[LDA] orthorhombic Pt₂VZrSi₂ (Pmn2₁, orthorhombic), no spin (remark: doubtful: it includes the strain energy of another functional's geometry): energy relative to the ferromagnetic start = 7.66 meV per V atom
[r2SCAN] tetragonal NiCoSi₄ (P4/mmm, tetragonal): density of states within about 0.2 eV of the Fermi level = 0.181 states/eV per atom
[PET-OMat-S+D3(BJ) (machine-learned potential)] hexagonal La2O3 (P-3m1), -1.6% biaxial strain in the (0001) plane: volume = 16 Å³ per atom; vs expt.: unstrained La2O3 (Ia-3): volume = 18.62 Å³/atom (diffraction)
[PBE0] tetragonal Sc₃Si₂N₃O₄ (I4̄m2, tetragonal), at 10 GPa: computed band gap = 3.4 eV
[PBEsol] δ′-NbN (P6₃/mmc, hexagonal), +2.4% biaxial strain in the (0001) plane, other dimensions held: density of states within about 0.2 eV of the Fermi level = 0.236 states/eV per atom, mean Fermi velocity = 4.616 10⁵ m/s, energy relative to the unstrained cell = 29.36 meV/atom, mean in-plane stress, positive in tension = 18.07 GPa
[r2SCAN] orthorhombic ZrHf₄N₅ (Immm, orthorhombic), +0.5% biaxial strain in the (001) plane: lattice constant a = 3.215 Å, lattice constant b = 4.550 Å, lattice constant c = 15.96 Å, density = 12.45 g/cm³, mean distance to the nearest neighbour = 2.247 Å, shortest distance from Hf to its first shell of neighbours = 2.223 Å
[PBEsol] rhombohedral SnGaMo₃Zr₃ (R3, rhombohedral): density of states within about 0.2 eV of the Fermi level = 1.120 states/eV per atom
[PBEsol] anti-K2NiF4-type Ca₄As₂O: computed smallest direct gap = 1.329 eV
[PBEsol] tetragonal PbCuBaO₄ (I4mm, tetragonal), +2.25% biaxial strain in the (100) plane: lattice constant c = 12.85 Å, density = 7.938 g/cm³, mean distance to the nearest neighbour = 2.112 Å, shortest distance from Ba to its first shell of neighbours = 2.605 Å, longest distance from Ba to its first shell of neighbours = 2.857 Å
[PBE] monoclinic AuGaS₃ (C2/c, monoclinic): hole mass (harmonic mean over directions) = 0.787 m_e
[PBE] tetragonal Sb₂TaOsO₈ (I4̄, tetragonal): formation energy = -1.4 eV per atom
[r²SCAN+SOC] B2 LaZn: volume = 26 Å³ per atom; vs expt.: volume = 26.37 Å³/atom (diffraction)
[r²SCAN+D3(BJ)] hexagonal BiS₂ (P6₃/mmc, hexagonal): density of states within about 0.2 eV of the Fermi level = 0.837 states/eV per atom, energy relative to the C2/m structure = 431.8 meV/atom
[PBE] GePb2O6 (C222): computed band gap = 0.7 eV
[r2SCAN] cubic K₃Sb, at 2 GPa (remark: doubtful): hole mass (harmonic mean over directions) = 1.026 m_e
[r2SCAN] monoclinic AlBNP (Cm, monoclinic), -0.5% uniaxial strain along [001]: longest distance from B to its first shell of neighbours = 1.959 Å, mean transverse strain = 0.131 %